Calculated properties

EuK2GeSe5 in P21/c
functional: RPBE
remark: it relaxed far from the starting structure
formation enthalpy: -0.98 eV/atom

sillenite-type Bi12SiO20
functional: r2SCANh
theoretical Eg: 3.62 eV
expt.: band gap 3.16 eV (powder, diffuse reflectance UV-vis absorption edge)

pyrite-type RuS2 in Pa-3, on the r2SCAN structure
functional: HSE06 with spin-orbit coupling
theoretical smallest valence-to-conduction band separation at the same k-point: 1.99 eV
expt.: smallest direct gap 1.85 eV

Cs2KMnF6 in Fm-3m
functional: HSE06+D3
B0: 39 GPa

CdI2-type MgI2 in P-3m1
functional: r2SCAN0
formation enthalpy: -1.32 eV/atom
expt.: formation enthalpy -359.8 kJ/mol (298 K)

SnCaO3 in Pnma
functional: SCAN
B0: 167 GPa
expt.: bulk modulus 163 GPa (GdFeO3-type perovskite, isothermal, from high-pressure compression)

C15 Ir2Gd
functional: PET-OMATPES (a learned potential that was trained on r2SCAN), at its own relaxed structure and not DFT's
formation enthalpy: -0.83 eV/atom
expt.: formation enthalpy -210 kJ/mol (powder, direct synthesis calorimetry)

β-Cs2SO4
functional: SCAN
average volume per atom: 20.0 A^3/atom
expt.: volume 20.00 Å³/atom (diffraction)

PbMg2 in Fm-3m
functional: HSEsol
B0: 44 GPa
expt.: bulk modulus 38.6 GPa

layered perovskite RuSr2O4
functional: r2SCAN+rVV10
compressional wave velocity vp: 6.53 km/s
speed of sound (shear): 3.63 km/s
Debye characteristic temperature: 501 K
expt.: Debye temperature 465 K (300 K, from elastic constants by resonant ultrasound spectroscopy)

alpha-BeH2
functional: B3LYP
theoretical Eg: 7.79 eV

Pt3Li2B in P4332
functional: r2SCAN+D4
cell parameter a: 6.769 angstrom
expt.: a = 6.755 Å (diffraction)

Cu3KS2 in C2/m
functional: HSE06
theoretical Eg: 1.50 eV
expt.: band gap 1.46 eV (powder, UV-vis absorption)

Rb2CuVS4 in Fddd
functional: PBE+U
cell parameter a: 5.473 angstrom
cell length b: 13.673 angstrom
lattice parameter c: 23.991 angstrom
expt.: a = 5.448, b = 13.31, c = 23.431 Å (X-ray diffraction, on the paper's own axes)

pyrite FeS2
functional: PBE+D3
cell parameter a: 5.347 angstrom
expt.: a = 5.42 Å (C2 (pyrite type), diffraction)

V6O13 in C2/m
functional: rVV10
average volume per atom: 11.8 A^3/atom
expt.: volume 11.49 Å³/atom (diffraction)